MgCd2SSe2 in No. 44, (001)-plane biaxial strain: -1.2% by PBE (remark: without LO-TO splitting) => highest-frequency Γ mode without LO–TO splitting 318 cm⁻¹
zincblende gallium nitride, pressurized to 4 GPa by PBEsol (remark: without LO-TO splitting) => highest-frequency Γ mode without LO–TO splitting 550 cm⁻¹; vs observed: GaN (F-43m) at ambient pressure: highest zone-centre phonon 552 cm⁻¹